First-principles data

When the (110) surface of ScNbO4 [C2/m] (11.1 Å film) is calculated with WC, the calculated minimum direct energy gap is 3.412 eV. As measured, bulk ScNbO4 (monoclinic wolframite-type, P2/c) has a band gap of 4.8 eV (powder, UV-vis diffuse reflectance). We ran v2-sregTM on Y_Ta in gamma′-TaCo₃ (1 in 8) and found that its near-Fermi-level density of states (DOS, window half-width ≈ 0.4 eV) is 0.941 states/eV per atom.